[r2SCAN+rVV10] Ba2Zn2Sb3 [C2/m, #12]: Ba 5d contribution to N(EF) in states per eV per Ba atom = 0.021, Zn 3d contribution to N(EF) in states per eV per Zn atom = 0.001, Sb 5s contribution to N(EF) in states per eV per Sb atom = 0.001, Sb 5p contribution to N(EF) in states per eV per Sb atom = 0.028
[r2SCAN+rVV10] Rb2MnSeS2 [C2/m, #12]: Mn–S nearest-neighbor distance = 2.13 Å, Mn–Se nearest-neighbor distance = 2.27 Å, Rb–S nearest-neighbor distance = 3.27 Å
[r2SCAN] ScNbRu2 [Fm-3m, #225]: reflectance dip wavelength = 520 nm, R at the reflectance dip = 53 %
[r2SCAN] Hf3Pd2Zn4 [C2/m, #12]: width of the photon-energy range with hyperbolic dispersion = 0.00 eV, average imaginary part of the interband relative permittivity (800–2500 nm) = 40
[r2SCAN] TiNbC2 [R-3m, #166]: ε1 at 633 nm = 5.8, imaginary part of the dielectric function at 633 nm = 8.6
[r2SCAN] YPt3Ge [P4mm, #99]: elastic constant C11 = 211 GPa, elastic constant C12 = 105 GPa, elastic constant C13 = 89.2 GPa, elastic constant C33 = 200 GPa, elastic constant C44 = 36.8 GPa, elastic constant C66 = 94.8 GPa
[r2SCAN] YMg5 [P-62m]: ε2 at 0.5 eV excluding the intraband (Drude) term = 95, ε2 at 0.75 eV excluding the intraband (Drude) term = 71, ε2 at 1 eV excluding the intraband (Drude) term = 46, ε2 at 1.25 eV excluding the intraband (Drude) term = 37, ε2 at 1.5 eV excluding the intraband (Drude) term = 30, ε2 at 2 eV excluding the intraband (Drude) term = 22
[r2SCAN+rVV10] Tl2U3S8 [C2/m, #12]: transport spin polarization = 100 %
[r2SCAN] Na4Pt3 [P6/mmm, #191]: NN Na–Na separation = 2.45 Å, NN Pt–Pt separation = 2.71 Å, Na–Pt nearest-neighbor distance = 2.98 Å
[r2SCAN] ZrIn2 [I41/amd, #141]: volume = 22.1 Å³/atom
[r2SCAN] K3TcO4 [Pmn21, #31]: K 3p orbital occupancy per atom = 5.9, DOS-weighted average of E − E_VBM over occupied K 3p states = -14.09 eV, Tc 4d orbital occupancy per atom = 4.6, DOS-weighted average of E − E_VBM over occupied Tc 4d states = -4.89 eV, O 2p orbital occupancy per atom = 4.9, DOS-weighted average of E − E_VBM over occupied O 2p states = -3.94 eV
[r2SCAN] K2Cd(CO3)2 [R-3m, #166]: DOS effective mass md* of the conduction band = 0.63 m0, conduction-band effective DOS at room temperature = 1.3e+19 per cm³, CB1–CB2 separation = 1.96 eV, hole effective mass = 2.3 m0, DOS effective mass m*_DOS (holes) = 3.0 m0, valence band effective density of states Nv at room temperature = 1.3e+20 per cm³
[r2SCAN] Li4HgAs2 [R-3m, #166]: ΔEf = -0.63 eV atom⁻¹
[r2SCAN+rVV10] RbCuSbCl6 [P1, #1]: magnitude of the Cu spin magnetic moment with spin-orbit coupling = 0.57 μB
[r2SCAN] YNiZn [P-62m, #189]: L* = 79, redness (a*) = 1, b* value = -2, metric chroma C*ab = 2
[r2SCAN] In2S3 [I41/amd]: slope of Eg versus pressure = 84.4 meV/GPa, calculated band gap volume deformation potential = -4.82 eV, inverse volume compressibility = 57.1 GPa [experiment: bulk modulus = 63 GPa (powder, high-pressure X-ray diffraction); In2S3 (spinel, Fd-3m): pressure slope of the gap = 76 meV/GPa (298 K, indirect gap, optical absorption)]